Computed values

1. C (carbon), substitutional B (B_C) in a sheet, biaxially strained in plane by +3.2%, doped at 1 in 32: SevenNet-l3i5 (machine-learned potential) energy of substitution 0.00 eV
2. cubic BAs (F-43m), (110) surface, 8.4 Å film: LAK ionization potential (IP) 5.49 eV
3. MnS (manganese sulfide) (R-3m, no. 166), neutral C interstitial (C_i), 28-atom host supercell: DFT (PBE) theoretical widest DOS gap near the Fermi level EF 0.369 eV, theoretical E_LUMO − E_HOMO 0.369 eV
4. zirconium carbosulfide MAX phase(11-20), t_film = 8.5 Å: revPBE near-Fermi-level density of states (DOS, window half-width ≈ 0.2 eV) 0.446 states/eV per atom
5. Pt2Si3 (P63/mmc), (0001) surface, 6.0 Å film: r2SCAN meta-GGA (remark: doubtful) near-Fermi-level density of states (DOS, window half-width ≈ 0.2 eV) 0.311 states/eV per atom
6. ZrTiSi4(110) (F222, no. 22), t_film = 8.6 Å: optB88-vdW (remark: doubtful: it includes the strain energy of another functional's geometry) surface energy σ 2.07 J m-2
7. PtSeTe(11-20) (P3m1, no. 156), t_film = 9.8 Å: DFT (PBE) mean nearest-neighbor separation 2.530 angstrom, vertical distance between the film's topmost and bottommost nuclei 8.054 angstrom, minimum nearest-neighbour distance 2.435 angstrom
8. HfO2 (hafnium oxide), thin film exposing the (001) face, thickness ≈ 10 Å: DFT-LDA CBM depth below vacuum 4.08 eV
9. Al4AsP3 (P-43m, no. 215), neutral As antisite on the Al site (As_Al), 32-atom supercell, referenced to the pure elements: PET-OMat-S (machine-learned potential) ΔEf 2.40 eV
10. Y2Sc3InN6 (Pm): r2SCAN meta-GGA formation enthalpy -1.62 eV per atom
11. Ba2LaTaO6 (R-3, no. 148), neutral Li interstitial (Li_i), 30-atom host supercell: r2SCAN meta-GGA displacement d_max of the most displaced host atom 0.530 angstrom
12. wurtzite MgTe (P63mc), (10-10) surface, 15.8 Å film: r²SCAN+D4 surface energy σ 0.42 J m-2
13. PtAu(10-10) (R-3m, no. 166), t_film = 6.6 Å: DFT (PBEsol) (remark: doubtful) near-Fermi-level density of states (DOS, window half-width ≈ 0.2 eV) 0.882 states/eV per atom
14. rutile-type molybdenum dioxide: PET-OMAD-S (machine-learned potential) average volume per atom 10.8 Å3/atom; vs experiment: volume 11.02 Å³/atom (diffraction)
15. GeSi7(010) (Cmm2, no. 35), H-terminated 19.0 Å slab: HSE06@PBE theoretical minimum vertical band gap 1.209 eV
16. Bi2Sb2SeTe5 (Cm, no. 8), two-dimensional (2D) nanosheet, number of layers: 2: HSE06@PBE (remark: doubtful) CBM depth below vacuum 4.37 eV